DFT results

formula & symmetry & case & functional & remark & result & lab value \\
\hline
Tl$_2$SnF$_2$Cl$_4$ & C2/m, #12 & (001) plane strained biaxially by -1% & rev-vdW-DF2 & - & m$_h$* (harmonic average over directions) 0.797 m_e; E(ε) − E(0) 0.506 meV/atom; ⟨σ$_∥$⟩ (tension positive) -0.193 GPa & - \\
CuBiW$_2$O$_8$ & P1, #1 & under 5 GPa & evGW0@PBEsol & - & calculated min. direct gap 2.154 eV & CuBiW2O8 (P1) at ambient pressure: smallest direct gap 1.95 eV (powder, optical absorption) \\
MgPbZnSe$_3$ & P3m1, #156 & - & r2SCAN & - & formation energy per atom -0.84 eV per atom & - \\
TiPtGeSi & Pmn2$_1$, #31 & - & r2SCAN & - & average DOS within approximately ±0.2 eV of the Fermi level 0.439 states/eV per atom & - \\
BaZrN$_2$ & P4/nmm, #129 & ε_[001] = -1.5%, uniaxial & HSE06 & - & average lateral strain 0.398 % & - \\
Y$_2$SnTe$_4$ & Cm, #8 & under 1 GPa & PET-OMat-S (machine-learned potential) & - & V/N 34.4 A^3/atom & - \\
Nb$_2$Ge & I4/mcm, #140 & - & PBEsol & - & bulk modulus B$_0$ 193 GPa & - \\
V3ReS6Se2 & Imm2 & - & PBEsol+DMFT & - & maximum PM-phase persistent d-shell moment 0.527 μB; maximum equal-time d-shell moment 1.848 μB; effective mass enhancement 1.501 & - \\
Cr$_2$ZrS$_4$ & C2/m, #12 & (001)-layered antiferromagnetic order & PBEsol & - & net magnetization 0.00 μB per atom & - \\
CsTaBr$_3$ & P6$_3$/mmc, #194 & cell parameters taken from CsTaCl$_3$ & HSE06 & doubtful: the k-mesh, or the interpolation on it, may be too coarse & average DOS within approximately ±0.2 eV of the Fermi level 0.138 states/eV per atom & - \\
VPt$_3$S$_8$ & C2/m, #12 & - & r2SCAN+rVV10 & - & formation energy per atom -0.62 eV per atom & - \\
C$_{26}$H$_{12}$Br$_4$FeO$_2$S$_{12}$ & C2/c, #15 & - & r2SCAN & - & net magnetization 0.09 μB per atom & - \\